[PBEsol] Hf2InC MAX phase (P6_3/mmc), at 8 GPa: phonon-limited basal-plane resistivity at 300 K = 8.160 μΩ·cm, c-axis resistivity due to electron-phonon scattering at 300 K = 37.93 μΩ·cm, dimensionless electron–phonon coupling λ_el-ph = 0.155, electronic mean free path at T = 300 K = 17.31 nm [experiment: Hf2InC (211 MAX phase, P63/mmc) at ambient pressure: resistivity 55 μΩ cm (300 K); Hf2InC (P63/mmc) at ambient pressure: resistivity 20 μΩ cm (polycrystal, 295 K)]